First-principles data

Within MS0, FeCuS₂ (space group P4̄m2) (remark: doubtful) is found to have a volume of 16.7 Å³ per atom. When it is measured, the volume is 18.03 Å³/atom (diffraction).
Within DFT (r2SCAN), Al₄Ba (space group I4/mmm) ((001) plane strained biaxially by +1.5%) is found to have a volume of 24.1 Å³ per atom.